Calculated properties

When Ra3Cd2O3S2 (R3m) is calculated with r²SCAN+rVV10, the mean atomic volume is 24.6 A^3/atom.

When vacancy-ordered double perovskite Rb<sub>2</sub>SnCl<sub>6</sub> (Fm-3m, no. 225) (gap: HSE06, wavelength: 589, thickness: 500) is calculated with r²SCAN with independent particles and HSE06's gap, the spread of the absorption onset energy E<sub>onset</sub> between polarisations is 0.00 eV, the α(589 nm) is 0.00 per μm, the independent-particle electronic dielectric constant is 2.92 and the reciprocal dispersive power is 36.1.

We ran GGA-PBE on ZrTa<sub>5</sub>B<sub>4</sub> (Amm2, no. 38) and found that its mean atomic volume is 13.1 A^3/atom.

When CeZr<sub>4</sub>N<sub>5</sub> (R-3m, no. 166) is calculated with r²SCAN, the formation energy is -1.91 eV per atom.

We ran r²SCAN+U on LiFe<sub>2</sub>NbO<sub>6</sub> (R3, no. 146) and found that its mean atomic volume is 10.4 A^3/atom.

We ran r²SCAN+rVV10 on KFeTe<sub>2</sub> (I-42d, no. 122) and found that its calculated density is 4.26 g/cm³, its ΔE vs. competing phases is 84 meV per atom and its cohesive energy E<sub>c</sub> is 3.23 eV per atom.

We ran r²SCAN on Ho<sub>3</sub>RhAu<sub>2</sub>Cd<sub>3</sub> (P-62m, no. 189) and found that its formation energy is -0.70 eV per atom.

When Li<sub>3</sub>O<sub>3</sub>(O<sub>2</sub>)<sub>2</sub> (Imm2, no. 44) is calculated with r²SCAN (remark: the magnetic order is undecided), the net spin moment is 0.30 μB per atom.

When BaTeO<sub>3</sub> (P2<sub>1</sub>/m, no. 11) is calculated with HSE, the calculated energy band gap is 3.85 eV. In experiments on it, the optical gap is 3.8 eV (from a Tauc plot for direct transitions, at an unstated temperature, by diffuse reflectance, on a powder).

We ran r²SCAN on Ti<sub>3</sub>Re<sub>3</sub>Si<sub>2</sub>B (P-6, no. 174) and found that its calculated density is 10.41 g/cm³, its ΔE vs. competing phases is 85 meV per atom, its cohesive energy E<sub>c</sub> is 6.50 eV per atom and its DOS(E<sub>F</sub>) is 0.40 per eV per atom.

When AgCl<sub>3</sub> (P-6m2, no. 187) is calculated with GGA-PBE, the formation energy is -0.24 eV per atom.

We ran r²SCAN on BeAl<sub>2</sub>S<sub>4</sub> (I-4, no. 82) and found that its net spin moment is 0.00 μB per atom.

When CeMgPN (R-3m, no. 166) is calculated with r²SCAN, the calculated density is 4.70 g/cm³, the ΔE vs. competing phases is 55 meV per atom and the cohesive energy E<sub>c</sub> is 4.79 eV per atom.

We ran HSE on BaPbBr4 (P321) and found that its calculated energy band gap is 3.39 eV.

When Co<sub>4</sub>Be<sub>3</sub>Si (Im-3m, no. 229) is calculated with r²SCAN, the shear modulus μ is 160 GPa and the modulus of elasticity is 391 GPa.

When VCoRhSi (F-43m) is calculated with r²SCAN, the mean atomic volume is 12.4 A^3/atom.